Simulation summary

- MgAgN (Pnma): RPBE volume per atom 14.2 Å3/atom
- alpha-PtO₂ (P-3m1): rev-vdW-DF2 volume per atom 11.7 Å3/atom
- MnNiCl₂I₂ (Cm): DFT-LDA volume per atom 23.8 Å3/atom
- cubic AlP: GFN1-xTB (tight binding) volume per atom 21.5 Å3/atom
- TiSnSi2O8 (P3m1): PBE+U volume per atom 22.4 Å3/atom
- Nb₃Au (Pm-3n): DFT (PBE) volume per atom 17.9 Å3/atom; vs measured: volume = 17.66 Å³/atom (diffraction)
- ThTe₂I₂ (C2/m): PET-MAD-S 1.6+D3(BJ) (machine-learned potential) volume per atom 41.3 Å3/atom; vs measured: volume = 39.44 Å³/atom (diffraction)
- Pb₄SeSTe₂ (P4/mmm): DFT (PBEsol) volume per atom 30.5 Å3/atom
- rock-salt YSe: DFT-LDA volume per atom 22.5 Å3/atom; vs measured: volume = 23.19 Å³/atom (diffraction)
- 3R-WS₂: DFT-LDA volume per atom 17.1 Å3/atom; vs measured: volume = 17.74 Å³/atom (diffraction)
- Zn6As2PBr3 (P1): DFT (PBEsol) volume per atom 21.9 Å3/atom
- AuCu3-type MgPd₃: DFT (PBEsol) volume per atom 14.9 Å3/atom
- SiC₃ (P-4m2): MEAM (force field) volume per atom 7.0 Å3/atom
- Ga₂AlAs₃ (Pm): PET-OMat-S (machine-learned potential) volume per atom 23.7 Å3/atom
- ilmenite-type MgSnO₃ (R-3): rigid-ion Morse (force field) volume per atom 11.5 Å3/atom
- Na₃LiB₄O₈ (P1): SevenNet-l3i5 (machine-learned potential) volume per atom 12.7 Å3/atom